{"formula": "half-Heusler GePtTi", "sg": "F-43m", "xc": "PET-MAD-S 1.6+D3(BJ) (machine-learned potential)", "E_form [eV/atom]": -0.97}
{"formula": "PbSi2CGe2", "sg": "P3m1", "xc": "PBE", "E_form [eV/atom]": 0.34}
{"formula": "Ge3Pb3Sn2", "sg": "P3m1", "xc": "MACE-MPA-0 (machine-learned potential)", "E_form [eV/atom]": 0.22}
{"formula": "Pb2Se3Zn", "sg": "P3m1", "xc": "rev-vdW-DF2", "remark": "doubtful: it includes the strain energy of another functional's geometry", "E_form [eV/atom]": -0.43}
{"formula": "Mg6SeTe5", "sg": "Cm", "xc": "PBEsol", "E_form [eV/atom]": -0.88}
{"formula": "NbPO5", "sg": "P4/nmm", "case": "started as P4/nmm", "xc": "MACE-MPA-0+D3(BJ) (machine-learned potential)", "E_form [eV/atom]": -2.61}
{"formula": "cotunnite-type strontium hydride", "lab value": "formation enthalpy -43 kcal/mol (298 K)", "xc": "PBE", "remark": "doubtful: it includes the strain energy of another functional's geometry", "E_form [eV/atom]": -0.53}
{"formula": "CdPb3S5Sn", "sg": "I4mm", "xc": "PET-OMAD-S (machine-learned potential)", "E_form [eV/atom]": -0.52}
{"formula": "hexagonal NiSe", "sg": "P63/mmc", "lab value": "NiSe (phase not stated): formation enthalpy -14.7 kcal/mol (precipitated)", "xc": "rev-vdW-DF2", "E_form [eV/atom]": -0.27}
{"formula": "AsBrZn2", "sg": "R3m", "xc": "r2SCAN+rVV10", "remark": "doubtful: it includes the strain energy of another functional's geometry", "E_form [eV/atom]": -0.49}
{"formula": "C15 MgZn2", "sg": "Fd-3m", "case": "started as R32", "lab value": "MgZn2 (P63/mmc): formation enthalpy -32.7 kJ/mol (298 K, tin solution calorimetry)", "xc": "MACE-MPA-0 (machine-learned potential)", "E_form [eV/atom]": -0.12}
{"formula": "S3TiY", "sg": "Pm-3m", "xc": "PBEsol", "E_form [eV/atom]": -1.35}
{"formula": "Ti3VO8", "sg": "P2/m", "xc": "LDA", "remark": "doubtful: it includes the strain energy of another functional's geometry", "E_form [eV/atom]": -3.19}
{"formula": "AlH4Tl", "sg": "C2/c", "xc": "WC", "remark": "doubtful: it includes the strain energy of another functional's geometry", "E_form [eV/atom]": 0.08}
{"formula": "Sn5Si9", "sg": "R3m", "xc": "PET-OMAD-S (machine-learned potential)", "E_form [eV/atom]": 0.16}
{"formula": "H6ZnZr", "sg": "R-3m", "xc": "PBEsol", "E_form [eV/atom]": -0.04}
{"formula": "K2CuBiF6", "sg": "P4/mmm", "xc": "PBE", "E_form [eV/atom]": -2.29}
{"formula": "ordered MgS0.6Te0.4", "sg": "R3m", "xc": "PET-OMat-S (machine-learned potential)", "E_form [eV/atom]": -1.14}
{"formula": "TiSn2S6", "sg": "P-3m1", "xc": "LDA", "remark": "doubtful: it includes the strain energy of another functional's geometry", "E_form [eV/atom]": -0.79}
{"formula": "ZnSnO2", "sg": "P4mm", "xc": "LDA", "E_form [eV/atom]": -1.45}
{"formula": "O2S2TiZr", "sg": "Cmmm", "xc": "PBE", "E_form [eV/atom]": -2.08}
{"formula": "CoFePd", "sg": "P3m1", "xc": "MACE-MPA-0 (machine-learned potential)", "E_form [eV/atom]": 0.08}
{"formula": "C6GeSi5", "sg": "Cm", "xc": "PET-OMAD-S+D3(BJ) (machine-learned potential)", "E_form [eV/atom]": -0.20}
{"formula": "InGaS2", "sg": "I4/mcm", "case": "started as I4/mcm", "xc": "LDA", "remark": "doubtful: it includes the strain energy of another functional's geometry", "E_form [eV/atom]": -0.63}